DFT results

Ag4Au (I4/m) was studied in BEEF-vdW, where its density of states N(E) averaged over approximately EF ± 0.2 eV equals 0.271 states/eV per atom.
Within PBEsol, AlAuB4 (P6/mmm) (at 9 GPa) is found to have a computed band-gap energy of 0.00 eV.
Within r2SCAN, Rh2Mg3 (P-3m1) (on the lattice of Rh2In3) is found to have an average nearest-neighbor distance of 2.672 Å and an average first-shell bond length around the Mg site of 2.929 Å.
CrInBF6 (P1) (120° spin spiral) was studied in LDA+U, where its largest single-site spin moment (m_max) equals 3.778 μ_B and its energy relative to the ferromagnetically initialized state equals -0.104 meV per Cr atom.
Within HSE06, Mn2B3 (P63/mmc) is found to have a density of states N(E) averaged over approximately EF ± 0.2 eV of 0.187 states/eV per atom, a Hill-averaged shear modulus GH of 233.9 GPa, a VRH Young's modulus of 565.0 GPa, an elastic constant C11 of 543.5 GPa, an elastic constant C12 of 195.5 GPa and an elastic constant C13 of 168.4 GPa.
Within mTASK, Zn2Si2P3Sb (C2) is found to have a hole effective mass (harmonic mean over directions) of 0.258 m_0.
ordered Ta0.5Nb0.5W3 (P4/mmm) ((001) plane strained biaxially by +3%) was studied in r2SCAN-L (remark: doubtful: the k-mesh, or the interpolation on it, may be too coarse), where its density of states N(E) averaged over approximately EF ± 0.2 eV equals 0.402 states/eV per atom.
Within PBEsol, As2O3 (P-421c) is found to have a V/N of 15.7 Å³/atom. When As2O3 (P21/c) is measured, the volume is 15.30 Å³/atom (diffraction).